Simulation summary

phenacite-type Ge3N4 by MACE-MPA-0 (machine-learned potential) => average volume per atom 12.7 Å³/atom
rhombohedral C5 Hf8 (No. 166) by PBE => electronic density of states near the Fermi level (within about 0.4 eV) 0.402 states/eV per atom
tetragonal Al1 C2 Mg1 Ni6 (No. 123), at 15 GPa by AM05 => electronic density of states near the Fermi level (within about 0.2 eV) 0.493 states/eV per atom
orthorhombic Ba1 O6 Sn1 Zr2 (No. 38) by PBE => average volume per atom 15.1 Å³/atom
tetragonal Co3 Pd2 (No. 139), spins alternating (110) planes by LDA (remark: doubtful: it includes the strain energy of another functional's geometry) => E − E(FM start) 229.1 meV per Co atom
tetragonal B1 Cl1 N2 Na4 (No. 123), on the lattice of Cu4BN2Cl by PBEsol (remark: without LO-TO splitting) => highest Γ-point phonon frequency 1668 cm^-1
ordered W0.5Mo0.5Se2, free-standing 2D crystal, +1% biaxial strain in its plane by PBE0@PBE => IP 5.83 eV
monoclinic ordered Ge0.5Si2.5N4 (No. 6) by HSEsol => calculated band gap E_g 5.35 eV
rhombohedral Fe1 Ni1 Pd1 Pt1 (No. 160), -2% biaxial strain in the (10-10) plane by PBEsol => lattice constant a 2.693 Å, c 24.96 Å, crystallographic density D_x 13.49 g/cc, average nearest-neighbor distance 2.488 Å, minimum first-shell distance around Pt 2.601 Å, longest Pt–neighbour distance in the first coordination sphere 2.795 Å
ordered GaTe0.5Se0.5, free-standing 2D crystal, +3% uniaxial strain along a shortest lattice vector by PBEsol (remark: doubtful) => IP 5.64 eV
O1 Sn1, free-standing 2D crystal by PBE (remark: doubtful) => hole effective mass (harmonic mean over directions) 1.414 m_0
rhombohedral Fe2 Pt2 Sb1 Sn1 (No. 160) by PET-OMat-S (machine-learned potential) => bulk modulus K 120 GPa
Bi3SbTe6, sheet, +1.5% biaxial strain in its plane by HSE06 => EA 4.46 eV
TaNb2Co3 (P4/mmm), spins alternating (110) planes by PBEsol => magnetic moment per atom 0.00 μ_B/atom
rhombohedral ordered W0.5Mo0.5S2 (No. 160) by LAK (remark: doubtful: it includes the strain energy of another functional's geometry) => formation energy per atom -0.88 eV/atom
trigonal ordered Cd0.5Zn0.5S (No. 156), +1% biaxial strain in the (0001) plane by PBEsol => lattice constant a 3.977 Å, c 6.483 Å, crystallographic density D_x 4.524 g/cc, average nearest-neighbor distance 2.381 Å, minimum first-shell distance around Zn 2.319 Å, longest Zn–neighbour distance in the first coordination sphere 2.394 Å
AlPSe3 (R-3) by SevenNet-l3i5 (machine-learned potential) (remark: doubtful: it includes the strain energy of another functional's geometry) => formation energy per atom -0.37 eV/atom
Ta3Nb4VC4 (P3m1) by MACE-MPA-0 (machine-learned potential) => elastic stiffness coefficient c44 83.47 GPa
AgTlS (Pnma) by r2SCAN => v_t (polycrystal) 1.175 km/s, θ_D^el 135.8 K
trigonal C2 Hf1 N2 Nb2 Ti1 (No. 156), +1% uniaxial strain along [11-20] by LDA => average volume per atom 10.6 Å³/atom
AgIn (Pm), +1.6% biaxial strain in the (001) plane by SevenNet-l3i5 (machine-learned potential) => average volume per atom 21.6 Å³/atom
cubic SrTiO3, +2% biaxial strain in the (001) plane by PBE => average volume per atom 12.6 Å³/atom; vs measured: unstrained SrTiO3 (Pm-3m): volume 11.91 Å³/atom (diffraction)
CsCl-type CoAl by PBEsol => electronic density of states near the Fermi level (within about 0.2 eV) 0.424 states/eV per atom, mean carrier speed at the Fermi energy 3.221 10⁵ m/s, G_VRH 118.8 GPa, Young's modulus E in the Hill approximation 296.1 GPa, elastic stiffness coefficient c11 303.6 GPa, elastic stiffness coefficient c12 139.5 GPa; vs measured: Young's modulus 300 GPa (B2, 250 K)
hexagonal ordered Hg0.5Cd0.5S (No. 186), on the lattice of HgZnS2 by r2SCAN+D3(BJ) => calculated minimum vertical band gap 0.815 eV